{"compound": "Sc4NiRh", "space_group": "C2/c", "method": "r2SCAN", "cell volume per atom [Å^3/atom]": 19.9}
{"compound": "AgRuF6", "space_group": "P-31c", "method": "r2SCAN", "bulk elastic modulus [GPa]": 16}
{"compound": "LaRhPd", "space_group": "Imma", "method": "r2SCAN", "Pd-site V_zz [×10²¹ V/m²]": -12.4, "η of the EFG at Pd": 0.07, "magnitude of e²qQ/h at the Pd site [MHz]": 198, "highest Pd NQR frequency [MHz]": 59.3}
{"compound": "HfCo4Cu", "space_group": "F-43m", "method": "r2SCAN", "plasma frequency ω_p [eV]": 4.29, "RMS Fermi velocity [×10⁵ m/s]": 2.92, "product of electrical resistivity ρ and carrier mean free path λ [×10⁻¹⁶ Ω m²]": 9.11, "spin polarization P of the electric current [%]": 28}
{"compound": "Mn2NiGe2", "space_group": "Pmc21", "method": "r2SCAN", "orbital-resolved DOS at E_F for Mn 3d (eV⁻¹ per Mn atom)": 0.62, "orbital-resolved DOS at E_F for Ni 3d (eV⁻¹ per Ni atom)": 0.64, "orbital-resolved DOS at E_F for Ge 4s (eV⁻¹ per Ge atom)": 0.030, "orbital-resolved DOS at E_F for Ge 4p (eV⁻¹ per Ge atom)": 0.24}
{"compound": "Ba6Ni25S27", "space_group": "Pm-3m", "method": "r2SCAN", "plasma frequency ω_p [eV]": 1.28, "RMS Fermi velocity [×10⁵ m/s]": 1.22, "product of electrical resistivity ρ and carrier mean free path λ [×10⁻¹⁶ Ω m²]": 41.4, "spin polarization P of the electric current [%]": -28}
{"compound": "C28H12F4I2N2", "space_group": "P-1", "method": "r2SCAN+rVV10", "electron effective mass m* [m0]": 9.30}
{"compound": "Y6Sc2Mg", "space_group": "P42/mnm", "method": "r2SCAN", "product of resistivity and electron mean free path along the least favourable axis [×10⁻¹⁶ Ω m²]": 70.6, "spin polarization P of the electric current [%]": 2}
{"compound": "Zn8Al", "space_group": "I4/mmm", "method": "r2SCAN", "cell volume per atom [Å^3/atom]": 14.6}
{"compound": "LuCd2SbO6", "space_group": "R3", "method": "r2SCAN", "cell volume per atom [Å^3/atom]": 12.9}
{"compound": "KSrInAs2", "space_group": "C2/m", "method": "r2SCAN+rVV10 shifted to the HSE06 gap", "long-wavelength limit of the optical refractive index n_∞": 2.93, "electronic dielectric constant": 8.59, "n(589 nm)": 3.20, "long-wavelength birefringence": 0.296, "birefringence Δn at 589 nm": 0.197, "photon energy hν at the 1 per micron onset of direct absorption [eV]": 0.87}
{"compound": "CaCo5P3", "space_group": "Cmcm", "method": "r2SCAN", "stiffness coefficient c11 [GPa]": 306, "stiffness coefficient c12 [GPa]": 94.5, "stiffness coefficient c13 [GPa]": 126, "stiffness coefficient c22 [GPa]": 347, "stiffness coefficient c23 [GPa]": 83.1, "stiffness coefficient c33 [GPa]": 309}
{"compound": "SrNi2Ir", "space_group": "R3m", "method": "r2SCAN", "Ni 3d orbital occupancy per atom": 8.9, "Ni 3d-band center vs. E_F (occupied states) [eV]": -1.97, "Ir 5d orbital occupancy per atom": 8.3, "Ir 5d-band center vs. E_F (occupied states) [eV]": -3.11}
{"compound": "AuGaTe2", "space_group": "P1", "method": "HSE06", "calculated band gap E_g [eV]": 0.90}
{"compound": "PtGe3P2", "space_group": "P1", "method": "r2SCAN", "mean Bader effective charge Q_B of Pt [e]": -0.60, "mean Bader effective charge Q_B of Ge [e]": 0.54, "mean Bader effective charge Q_B of P [e]": -0.51}
{"compound": "CrB-type SrGe", "space_group": "Cmcm", "method": "r2SCAN", "bulk elastic modulus [GPa]": 42}
{"compound": "V3MnFe2", "space_group": "P4/mmm", "method": "r2SCAN", "mean Bader effective charge Q_B of V [e]": 0.71, "mean Bader effective charge Q_B of Mn [e]": -0.56, "mean Bader effective charge Q_B of Fe [e]": -0.79}
{"compound": "Au2PbP2", "space_group": "Cmcm", "method": "r2SCAN", "stiffness coefficient c44 [GPa]": 20.2, "stiffness coefficient c55 [GPa]": 17.1, "stiffness coefficient c66 [GPa]": 16.3}
{"compound": "Ba2Ni7F18", "space_group": "P-1", "method": "HSE06", "calculated min. direct gap [eV]": 6.10}
{"compound": "Na2ThNpN4", "space_group": "P2/m", "method": "r2SCAN shifted to the HSE06 gap", "RI at 589 nm (almost normal to the bc plane)": 2.34, "refractive index at 589 nm for light polarized along b": 3.02, "n(589 nm) at 5° from c": 3.05}
{"compound": "Rb4CaCd3F12", "space_group": "Im-3m", "method": "HSE06", "calculated band gap E_g [eV]": 5.76}
{"compound": "CsIn2TiBr6", "space_group": "Cm", "method": "r2SCAN+U+rVV10 shifted to the HSE06 gap", "n(589 nm) at 6° from c": 2.24, "RI at 589 nm (almost normal to the bc plane)": 2.40, "refractive index at 589 nm for light polarized along b": 2.88}
{"compound": "Ga2SbTe4Cl7", "space_group": "P21/c", "method": "r2SCAN+rVV10", "cell volume per atom [Å^3/atom]": 30.8, "experimental value": "volume = 30.89 Å³/atom (123 K, diffraction)"}
{"compound": "TaRhCu2", "space_group": "I-4m2", "method": "r2SCAN", "orbital-resolved DOS at E_F for Ta 5d (eV⁻¹ per Ta atom)": 1.27, "orbital-resolved DOS at E_F for Rh 4d (eV⁻¹ per Rh atom)": 0.28, "orbital-resolved DOS at E_F for Cu 3d (eV⁻¹ per Cu atom)": 0.12}
{"compound": "NaCo2InF8", "space_group": "Cmmm", "method": "r2SCAN+U", "formation energy from the elements [eV atom⁻¹]": -2.62}
{"compound": "Mg3MnIr2", "space_group": "Fd-3m", "method": "r2SCAN", "modulus of the Mn atomic spin moment with SO coupling [Bohr magnetons]": 3.34}
{"compound": "Hf2Mn3Ge4", "space_group": "Fmmm", "method": "r2SCAN", "modulus of elasticity in shear [GPa]": 101, "Young modulus [GPa]": 244, "Poisson ratio (ν)": 0.21, "crystallographic density D_x [g/cc]": 9.80, "bulk modulus of elasticity [GPa]": 140, "A^U": 0.15}
{"compound": "Pt2BrCl", "space_group": "R3m", "method": "HSE06", "calculated band gap E_g [eV]": 1.48}
{"compound": "Ti6C4Bi", "space_group": "Cmcm", "method": "r2SCAN", "electronic density of states N(E_F) with SO coupling [per eV per atom]": 0.31}
{"compound": "YGa2Al", "space_group": "Pnma", "method": "r2SCAN", "average Bader volume per Y atom [Å3]": 16.8, "average Bader volume per Ga atom [Å3]": 24.8, "average Bader volume per Al atom [Å3]": 12.1}
{"compound": "Ca2Ru2Ga", "space_group": "Immm", "method": "r2SCAN", "stiffness coefficient c11 [GPa]": 167, "stiffness coefficient c12 [GPa]": 99.5, "stiffness coefficient c13 [GPa]": 33.6, "stiffness coefficient c22 [GPa]": 200, "stiffness coefficient c23 [GPa]": 52.3, "stiffness coefficient c33 [GPa]": 111}
{"compound": "Sc4GeN2S", "space_group": "P-6m2", "method": "r2SCAN", "colour parameter L*": 73, "a*": -1, "CIELAB b*": 5, "colour coordinate C* (CIELAB)": 5}